DFT results

Calculations on the (0001) surface plane of Li3Zn2Sn4 [P6_3/mmc, hexagonal] (alternative termination) with r2SCAN yield an E_surf of 0.6 J/m^2.
Calculations on AgGaGeSiP4 [I-4, tetragonal] with HSE06 yield a calculated E_gap of 1.2 eV.
With r2SCAN, we obtain for ZnGeN2 [P-4m2, tetragonal] a formation energy from the elements of -0.3 eV per atom.
With r2SCAN+rVV10, we obtain for the (10-1) surface plane of CsGeTe2 [P2_1/c, monoclinic] (remark: perhaps lowered by a distortion) an E_surf of 0.3 J/m^2.
With r2SCAN+rVV10, we obtain for Rb2NaSbSeS3 [Cm, monoclinic] (remark: without LO-TO splitting) a top zone-centre optical mode of 365 cm-1.
Calculations on GaAl3O6 [R3] with r2SCAN yield a formation energy from the elements of -3.0 eV per atom.
Calculations on Li2NiO3 [C2/m] (temperature: 300) with Boltzmann equation in PET-MAD, on a structure that the potential relaxed and DFT didn't yield an average lattice thermal conductivity at room temperature from the Boltzmann transport equation with a machine-learned potential of 12.05 W/mK, a largest principal value of the lattice thermal conductivity tensor at room temperature (machine learning interatomic potential, phonon BTE) of 15.27 W/mK, a lattice thermal conductivity along the least conductive direction at room temperature (BTE, machine-learned potential) of 7.33 W/mK, a κL anisotropy (max/min) at room temperature from the phonon BTE with an ML potential of 2.08, a direction-averaged LTC in the isotopically pure limit at room temperature (MLP-based phonon BTE) of 12.31 W/mK and a mean ratio of phonon linewidth to phonon frequency at room temperature from the Boltzmann equation with MLIP force constants of 2.20 %.
Calculations on the (20-3) surface plane of beta-BiI with r2SCAN+rVV10 yield an E_surf of 0.1 J/m^2.
Calculations on K2CoO3 [Cmcm, orthorhombic] with r2SCAN+U yield a calculated density of 2.85 g/cm^3 and a decomposition energy (negative if stable) of 31 meV per atom.
With r2SCAN, we obtain for HfBeGa2 [P4/mmm, tetragonal] a calculated density of 9.12 g/cm^3, a decomposition energy (negative if stable) of 67 meV per atom, a crystal binding energy relative to isolated atoms of 4.32 eV per atom and an electronic DOS g(EF) of 0.19 per eV per atom.
Calculations on TaVN3 [Pnma] with r2SCAN yield a calculated density of 10.03 g/cm^3, a decomposition energy (negative if stable) of 161 meV per atom, a crystal binding energy relative to isolated atoms of 6.46 eV per atom and an electronic DOS g(EF) of 0.29 per eV per atom.
Calculations on low-temperature monoclinic BaBiO3 [P21/c] with HSE06 yield a calculated E_gap of 0.7 eV.
Calculations on Cu2ZnGeTe4 [Pc, monoclinic] (temperature: 300) with Boltzmann equation in PET-MAD, on a structure that the potential relaxed and DFT didn't yield a fractional contribution of the wave-like channel to κph at room temperature from the BTE using a machine-learning potential (MLP) of 1.25 %, a 4ph share of the total scattering rate of heat-carrying phonons at room temperature (phonon BTE with an ML potential) of 16.5 %, a thermal-conductivity-weighted median phonon mean free path at room temperature from the BTE with a machine-learning interatomic potential of 143.9 nm, an aa component of the lattice thermal conductivity tensor at room temperature (phonon Boltzmann equation, ML interatomic potential) of 7.55 W/mK, a κL along b at room temperature (BTE, MLIP) of 7.44 W/mK and a c-axis κ_lat at room temperature from Boltzmann transport with a machine-learned force field of 8.25 W/mK. As measured, Cu2ZnGeTe4 (I-4) has a thermal conductivity of 3.8 W/(m K) (295 K, less the electrons' part, lattice part).
With AMSET without the carriers' screening of phonons (r2SCAN's bands fitted to HSE06's, with spin-orbit coupling), we obtain for BaCu2GeTe4 [P3_121, trigonal] (temperature: 600, bands: hse06, carriers: electrons, doping: 19) an AMSET electron drift mobility at T = 600 K of 33 cm²/Vs, a μe (AMSET, 600 K, second-best axis) of 38 cm²/Vs, a ratio of POP to total scattering rate for electrons in the pristine crystal at T = 600 K of 97 %, an electron POP scattering rate at 600 K (undoped crystal) of 67.2 per ps, a μn from AMSET at 600 K and 10¹⁹ electrons/cm³ of 28 cm²/Vs and a σ (AMSET, ne = 10¹⁹ cm⁻³, T = 600 K) of 44 S/cm.
With Boltzmann equation in r2SCAN, we obtain for HfSiO4 [I4_1/amd, tetragonal] (temperature: 300) an avg. lattice thermal conductivity (LTC) at room temperature with the r2SCAN meta-GGA of 20.3 W/mK, a smallest principal value of the lattice thermal conductivity tensor at room temperature from the Boltzmann transport equation with r²SCAN of 19.33 W/mK, a highest-to-lowest directional ratio of lattice thermal conductivity κl at room temperature obtained by solving the BTE with r2SCAN force constants of 1.15, a mean phonon Γ/ω at room temperature (r2SCAN BTE) of 1.00 % and a proportion of κL due to wave-like phonon tunnelling at room temperature (Boltzmann equation, r2SCAN) of 1.60 %. In experiments on it, the thermal conductivity is 13.3 W/(m K) (polycrystal, 97.6% dense, 303 K, laser flash and hot disk).
Calculations on CuAl3Sb2Te2 [P-4m2, tetragonal] with r2SCAN yield a B0 of 56 GPa.
With r2SCAN+rVV10, we obtain for LaLuTe2 [R-3m, rhombohedral] a net magnetic moment μ of 0.0 μB/atom.
With r2SCAN, from the optical spectrum, we obtain for TiW6Re3 [R-3m, rhombohedral] an ωp,intra of 3.99 eV.
Calculations on Nd2Hf2O7 [Fd-3m] with r2SCAN yield a mean atomic volume of 14 Å³/atom.
Calculations on Ag3Be2AuSi2Se8 [P-4] with r2SCAN yield a calculated E_gap of 1.6 eV.
With r2SCAN, we obtain for the (10-14) surface plane of ScW2C3 [P6_3/mmc, hexagonal] an E_surf of 2.9 J/m^2.
Calculations on Sc2WC3 [C2/m, monoclinic] with r2SCAN yield a net magnetic moment μ of 0.0 μB/atom.
Calculations on Ag2ZnGeTe4 [Pc] with AMSET without the carriers' screening of phonons (r2SCAN's bands fitted to HSE06's, with spin-orbit coupling) yield an AMSET electron drift mobility at room temperature of 319 cm²/Vs, an AMSET-calculated power factor (PF) at room temperature, maximised over electron concentration of 12.8 μW/(cm K²), a S (AMSET, ne = 10¹⁹ cm⁻³, T = 300 K) of -214 uV/K, a maximum n-type thermoelectric figure of merit at room temperature for an assumed κL of 0.33, a μe (AMSET, 300 K, second-best axis) of 322 cm²/Vs and an electron POP scattering rate at room temperature (undoped crystal) of 15.4 per ps.
With r2SCAN+DMFT at 600 K, paramagnetic, with an assumed rate for phonons, we obtain for CaCoN [P4_2/mmc, tetragonal] (double counting: following, bands: r2scan, kelvin: 600) a dc resistivity ρ at T = 600 K (DMFT) of 141 uOhm cm and a DMFT Seebeck coefficient at 600 K of 6 uV/K.